Calculations on rock-salt calcium telluride (space group Fm-3m, cubic) with r2SCAN+rVV10 yield a volume per atom of 32.0 Å3/atom. When it is measured, the volume is 31.93 Å³/atom (diffraction). Calculations on Cu3Ta4 (space group P6/mmm, hexagonal) with r2SCAN yield a volume per atom of 15.1 Å3/atom.